## Ir4 Nb3 V1 [No. 139]
DFT (r2SCAN) results
volumetric mass density: 14.84 g/cm3
mean nearest-neighbour (NN) spacing: 2.770 angstrom
cell length a: 5.668 angstrom
length of lattice vector c: 7.650 angstrom
mean Nb–neighbor distance (12 nearest neighbors): 2.792 angstrom
mean V–neighbor distance (12 nearest neighbors): 2.792 angstrom

## GdSeO3Cl [Pnma], (010) surface, 7.0 Å film
DFT (r2SCAN) results
highest spin moment of any atom: 6.910 Bohr magnetons

## Hf2 Se3(010) surface [No. 11], 7.3-Å-thick slab
HISS results
calculated VBM–CBM gap: 0.00 eV

## C2 Ga1 Mg1 V4 [No. 187]
PET-OMAD-S (machine-learned potential) results
enthalpy of formation: -0.45 eV per atom

## Y2Ag2Sn [P4/mbm], (100) surface, 3.8 Å film
DFT (r2SCAN) results
workfunction: 3.64 eV

## Al3 Zn2 [No. 164], neutral B_i defect, Al-rich limit, 35-atom supercell
DFT (LDA) results
remark: doubtful: it includes the strain energy of another functional's geometry
ΔE_f: 0.37 eV

## Fe1 Ni1 Se4 [No. 12]
PBEsol+SOC results
net magnetization: 0.22 μ_B/atom

## Fe1 Ir4 Zn1(110) surface [No. 123], 7.6-Å-thick slab
DFT (PBEsol) results
remark: not the ground state
net magnetization: 0.40 μ_B/atom

## beta-TeO3, Ca_Te defect, 1 out of 8
DFT (r2SCAN) results
remark: doubtful
substitution energy: 3.28 eV

## Hf1 O2(100) surface [No. 60], 9.8-Å-thick slab
r2SCAN+D3(BJ) results
ionization potential (IP): 7.67 eV

## As2 La6 P3 Se1 [No. 2], neutral H_i defect, 36 atoms per supercell
DFT (r2SCAN) results
average DOS within approximately ±0.4 eV of the Fermi level: 0.183 states/eV per atom

## Al4 Pt2 Ru1 [No. 166]
HISS results
average DOS within approximately ±0.4 eV of the Fermi level: 0.217 states/eV per atom

## V3B4 [C2/m]
SevenNet-0 (machine-learned potential) results
V/N: 8.5 Å³/atom
measured: V3B4 (Immm): volume 8.62 Å³/atom (295 K, diffraction)

## 2H-MoTe2
PBEsol+DMFT results
maximum long-time d-shell magnetic moment in the paramagnetic phase: 0.058 Bohr magnetons
largest instantaneous d-shell moment m_inst: 1.785 Bohr magnetons

## Ag2 Pt6 Zn1 [No. 69]
MACE-MPA-0 (machine-learned potential) results
G_Hill: 55.50 GPa
E_VRH: 150.7 GPa
highest Gamma-point phonon wavenumber of the calculated cell: 169.5 cm^-1
VRH Poisson's ratio: 0.357
v_L (polycrystal): 3.839 km s⁻¹
S-wave velocity of the polycrystalline material: 1.810 km s⁻¹

## InAlS2 [I4/mcm], (100) surface, 3.9 Å film
DFT (PBEsol) results
surface energy σ: 0.31 J/m2

## CsKCdPbO4 [P2/m]
DFT (PBEsol) results
m_h* (harmonic average over directions): 1.095 mₑ
G_Hill: 31.40 GPa
E_VRH: 83.03 GPa
highest Gamma-point phonon wavenumber of the calculated cell: 449.1 cm^-1
energy of mixing ΔE_mix (reference states: K2CdPbO4 and Cs2CdPbO4, both in space group P2/m): 40.32 meV per atom
VRH Poisson's ratio: 0.322

## Al1 Ga5 P6 [No. 115], Si_Ga defect (site 3 of 3), 1 out of 20
WC results
remark: doubtful
net spin magnetization integrated over the cell: 0.360 Bohr magnetons
highest spin moment of any atom: 0.032 Bohr magnetons

## Ge3 Pu1 [No. 221]
hybrid DFT (HSE06) results
remark: not the ground state
net magnetization: 1.29 μ_B/atom

## Cu4 Si4 Yb3 [No. 12], As_Si defect (6-fold site), 1 out of 12
DFT (r2SCAN) results
remark: doubtful: two programs disagree under PBEsol
average DOS within approximately ±0.4 eV of the Fermi level: 3.342 states/eV per atom

## Cu1 Hf1 Sc2(110) surface [No. 123], 4.4-Å-thick slab
HSEsol+SOC results
calculated VBM–CBM gap: 0.00 eV

## TiAgIn [C2/m]
DFT (r2SCAN) results
minimum nearest-neighbour distance: 2.782 angstrom

## Y3TiFe8 [Cm], Zn substituting for Fe (site 2 of 4), 1 in 24
PET-OMat-S (machine-learned potential) results
substitution energy: -0.12 eV

## Ag3 Mn1 O8 P2 [No. 2], neutral Mn_P defect, 42-atom host supercell, chemical potentials taken from the elemental phases
hybrid DFT (HSE06) results
ΔE_f: 5.08 eV

## Pt2NiAg [R-3m], (11-20) surface, 8.2 Å film
DFT (PBEsol) results
workfunction: 4.91 eV

## B2 C2 Sm1(101) surface [No. 127], 7.6-Å-thick slab
DFT (PBEsol) results
net magnetization: 1.15 μ_B/atom

## Ba2 Cu6 P3 [No. 189], Ca_Ba defect, 1 out of 6
mBEEF results
average DOS within approximately ±0.4 eV of the Fermi level: 0.186 states/eV per atom

## ordered Hf0.5Zr2.5Ru2(110) surface [No. 123], 9.1-Å-thick slab
DFT (PBEsol) results
average DOS within approximately ±0.2 eV of the Fermi level: 0.774 states/eV per atom

## Ru6 Ta5 Zr1(001) surface [No. 10], 13.6-Å-thick slab
HISS results
average DOS within approximately ±0.2 eV of the Fermi level: 0.432 states/eV per atom

## Ag2 Ge1 Sr2, slab model of the (010) surface, around 12 Å in thickness, indices relative to the ordered structure's axes
DFT (r2SCAN) results
workfunction: 2.98 eV

## Ca1 Se3 Sn2(010) surface [No. 12], 12.7-Å-thick slab
PET-OMat-S (machine-learned potential) results
surface energy σ: 0.32 J/m2

## MnFe5Ni6 [C2/m], (100) surface, 6.1 Å film
PBEsol+DMFT results
maximum long-time d-shell magnetic moment in the paramagnetic phase: 3.041 Bohr magnetons
largest instantaneous d-shell moment m_inst: 3.331 Bohr magnetons